When zircon-type europium arsenate is calculated with r2SCAN meta-GGA (remark: the magnetic order is undecided), the largest site-resolved magnetic moment is 5.93 μB, the volume magnetization μ_0M is 0.85 T and the energy of the lowest non-ferromagnetic order relative to the ferromagnetic state is 1 meV per magnetic atom. We ran r2SCAN meta-GGA on orthorhombic V2O5 (vanadium pentoxide) [Fdd2] and found that its volume per atom is 19.2 Å³/atom. As measured, V2O5 (Pmmn) has a volume of 12.65 Å³/atom (diffraction).